DFT-r2SCAN predicts that a (311)-oriented orthorhombic NbRuB surface (Pmma, No. 51) has a work function of 4.48 eV. r²SCAN+rVV10 gives tetragonal SrZnIn₂Sn (I4mm, No. 107) a bulk modulus of 49 GPa. Measurements on GdCrO4 (I41/amd) find an ordered moment of 6.8 μB (for Gd, 2 K, neutron powder diffraction) and a saturation moment per atom of 1.312 μB (powder, 4 K, SQUID magnetometry at 9 T). DFT-r2SCAN predicts that GdCrO4 (I41/amd) (remark: the magnetic order is undecided) has a largest atomic moment of 6.89 μB, a magnetisation of 0.14 T, a size of the spin polarisation at Fermi level of 100 % and a lead of parallel spins over the best other order of 0.0 meV per magnetic atom. the study of adsorption in HSE06 (starting from r²SCAN's structures) gives a (121)-oriented orthorhombic YMoO₃ surface (Pnma, No. 62) an adsorption energy of H2O by HSE06 of -1.32 eV, an adsorption energy of NH3 by HSE06 of -1.49 eV and an adsorption energy of H2O less that of NH3 by HSE06 of 0.17 eV. DFT-r2SCAN predicts that the (10-14) surface of ilmenite-type NaNbO3 (R-3) has a surface energy of 0.60 J/m². DFT-HSE06 predicts that SrPb3S4 (Pm-3m) has a calculated band gap of 0.94 eV. DFT-HSE06 predicts that monoclinic Cs₃GaSe₃ (P2₁/c, No. 14) has a calculated band gap of 3.26 eV. r²SCAN+U gives a (110)-oriented surface of lakargiite (CaZrO₃) a surface energy of 1.35 J/m². r²SCANh predicts that ZrTi7Nb8Sb8O48 (P1) has a calculated band gap of 3.32 eV. DFT-r2SCAN gives tetragonal ZrNiBC (P4/nmm, No. 129) a volume of 10.7 Å³ per atom. When Bi2O3 (P-421c) is measured, the band gap is 2.58 eV (β, tetragonal). DFT-HSE06 gives tetragonal Bi₂O₃ (P4̄2₁c, No. 114) a calculated band gap of 2.86 eV. DFT-r2SCAN gives orthorhombic Ca₃Au₂Bi₂ (Immm, No. 71) a density of 7.72 g/cm³, an energy above competing phases of 92 meV/atom, a cohesive energy of 3.33 eV/atom and a states at Fermi level of 0.38 per eV per atom.